DFT results

According to PBEsol, monoclinic Cu2CdPbS2Se2 [C2] (on the lattice of Cu2CdGeS2Se2) has a lowest optical phonon at the zone centre (negative if imaginary) of 24.79 cm⁻¹. At the PBEsol level, monoclinic TlMgInI2Br4 [C2] (remark: without LO-TO splitting) shows a top optical phonon of 237 cm-1. According to PBEsol, orthorhombic ordered RbI0.5Cl0.5 [Amm2] has a static permittivity of 6.4. According to r²SCAN+D3(BJ)-ATM, orthorhombic AlTiZnGa [Pmmm] has an energy of formation of -0.44 eV/atom. At the r²SCAN level, cubic V6WSi [Pm-3] shows a density of states within about 0.2 eV of the Fermi level of 0.746 states/eV per atom. According to HSEsol, Mg2HgZn3Se6 [P3m1] has a volume of 24.5 Å³/atom. According to PBEsol, CsAu3S2 [P-3m1] (remark: without LO-TO splitting) has a top optical phonon of 340 cm-1. According to r²SCAN+SOC, tetragonal Ca2PtH4 [I4/mmm] has a volume of 12.2 Å³/atom. At the r²SCAN level, Na3TeO3F3 [R3] (at 12 GPa) (remark: without LO-TO splitting) shows a top optical phonon of 855 cm-1. According to PET-OMat-S (machine-learned potential), triclinic CuHg2GaTe2S2 [P1] has an energy of formation of -0.27 eV/atom. At the r²SCAN level, orthorhombic HfZrAu2Al2 [Amm2] shows a density of 10.75 g/cm³, a mean distance from Zr to its 14 nearest neighbours of 3.101 Å and a mean distance from Hf to its 14 nearest neighbours of 3.070 Å. According to rSCAN, tetragonal CaCu2SiP [I4mm] has a calculated band gap of 0.00 eV. According to PBEsol, trigonal WMoC [P-3m1] has a density of states within about 0.2 eV of the Fermi level of 0.478 states/eV per atom, a shear modulus (Hill average) of 159.6 GPa, a Young's modulus (Hill average) of 408.4 GPa, an elastic constant C11 of 528.5 GPa, an elastic constant C12 of 151.5 GPa and an elastic constant C13 of 225.4 GPa. At the PBEsol level, tetragonal PtGe [P4/nmm] shows a resistivity times mean free path, ρλ (along c) of 20.93 10⁻¹⁶ Ω m². At the r²SCAN level, monoclinic Pb5GeTe6 [C2/m] shows an energy of formation of -0.41 eV/atom. At the r²SCAN level, tetragonal LuMgNO [P4/mmm] (remark: doubtful) shows a static permittivity of 43.2. At the HSE06+D3(BJ) level, monoclinic Zr2TiS3H3Cl3 [Cm] shows a calculated smallest direct gap of 2.604 eV, a hole mass (harmonic mean over directions) of 0.866 m_e, a shear modulus (Hill average) of 34.43 GPa, a Young's modulus (Hill average) of 85.65 GPa and a Poisson's ratio (Hill average) of 0.244. According to HSE06, NbTaAl6 [P4/mmm] (remark: doubtful: it includes the strain energy of another functional's geometry) has an energy of formation of -0.46 eV/atom. At the HSE06 level, SrPd2Ga3 [P6/mmm] (remark: doubtful: it includes the strain energy of another functional's geometry) shows an energy of formation of -0.73 eV/atom. According to DD-RSH-CAM, MgHgO2 [R-3m] (+1% uniaxial strain along [1-100]) has a calculated band gap of 4.22 eV. According to PET-OMat-S (machine-learned potential), orthorhombic TiCrRu5Ir [Amm2] has a bulk modulus of 247 GPa. According to HSE06, rhombohedral ordered In0.5Al0.5N [R3m] (+0.8% biaxial strain in the (10-10) plane) has a calculated band gap of 1.84 eV. Measurements on In0.5Al0.5N (alloy, wurtzite, P63mc) find an optical gap of 2.56 eV (film, sputtered on sapphire, degenerate n-type 10^20-10^21 cm-3, Burstein-Moss shifted). According to MACE-MPA-0 (machine-learned potential), orthorhombic La2Au3Ag [Pmm2] has a bulk modulus of 65 GPa. At the PBEsol level, tetragonal ordered Ge0.25Si0.75 [P-4m2] shows a volume of 20.8 Å³/atom. According to LDA, orthorhombic BaAgZn2Ga [Imm2] (at 1 GPa) has a volume of 20.5 Å³/atom. According to r²SCAN, tetragonal BaZrO3 [I4/mcm] (+4.5% shear strain between [110] and [001]) (remark: without LO-TO splitting) has a top optical phonon of 795 cm-1. In the lab, unstrained BaZrO3 (cubic perovskite, Pm-3m) shows a highest zone-centre phonon of 520 cm⁻¹ (ceramic, IR spectroscopy). At the PET-OMat-S (machine-learned potential) level, hexagonal Cr2InB [P63/mmc] (on the lattice of Cr2AlB) shows a lowest optical phonon at the zone centre (negative if imaginary) of 85.69 cm⁻¹. According to r²SCAN, hexagonal CaPdAs [P-6m2] has a resistivity times mean free path, ρλ (in the basal plane) of 11.58 10⁻¹⁶ Ω m² and a resistivity times mean free path, ρλ (along c) of 22.11 10⁻¹⁶ Ω m². At the HISS level, tetragonal AgGaGeSe4 [I-4] shows a calculated band gap of 2.62 eV. Measurements on AgGaGeSe4 (tetragonal) find a band gap of 2.27 eV. At the r²SCAN level, hexagonal Zr2N2Se [P63/mmc] shows a lowest optical phonon at the zone centre (negative if imaginary) of 71.62 cm⁻¹. According to PBEsol, Na2CdSnS4 [I-4] has a volume of 26.3 Å³/atom. At the r²SCAN level, MoRh6Sn [P4/mmm] shows a resistivity from phonons at 300 K (in the basal plane) of 16.08 μΩ cm, a resistivity from phonons at 300 K (along c) of 19.68 μΩ cm, an electron-phonon coupling constant λ of 0.363 and an electrons' mean free path at 300 K of 6.352 nm.